## Sr4GeS5 (I4/m)
HSE06 hybrid DFT results
calculated direct band gap: 2.537 eV

## KNbO3 (P4mm), -2% biaxial strain in the (110) plane
HSE06 hybrid DFT results
calculated direct band gap: 3.755 eV
E(ε) − E(0): 8.443 meV per atom
average in-plane normal stress (+ tensile, − compressive): -5.136 GPa

## NiPt2Zr3Ge3 (P3m1, trigonal), biaxially strained by +1% in the (11-20) plane, cell otherwise fixed
HSE06 hybrid DFT results
calculated direct band gap: 1.753 eV
harmonic mean of the directional hole effective masses: 0.449 m_0
E(ε) − E(0): 4.121 meV per atom
average in-plane normal stress (+ tensile, − compressive): 3.482 GPa

## HgAu2SiS3Se (Cm, monoclinic)
GW (G0W0 from PBE) results
calculated direct band gap: 0.862 eV

## Mg2HgS2Te (Imm2), on the lattice of Cd2HgS2Te
r2SCAN meta-GGA results
calculated direct band gap: 1.384 eV

## In2O3 (Cmc2_1, orthorhombic)
HSE06 hybrid DFT results
calculated direct band gap: 2.710 eV
expt.: In2O3 (Ia-3): optical gap = 3.7 eV (roughly, the onset of strong absorption, above a weak onset, at an unstated temperature)

## Be3MgSeTe3 (R3m, rhombohedral)
B1WC results
calculated direct band gap: 3.617 eV

## NaClF (I4/mmm)
HSEsol results
calculated direct band gap: 3.713 eV